ZrSn2S3Se3 (space group P3m1), +1% biaxial strain in the (0001) plane by LDA => atomic volume 23.4 Å3/atom
WC-type VN (space group P-6m2) by r²SCAN => atomic volume 8.5 Å3/atom [experiment: VN (Fm-3m): volume = 8.77 Å³/atom (diffraction)]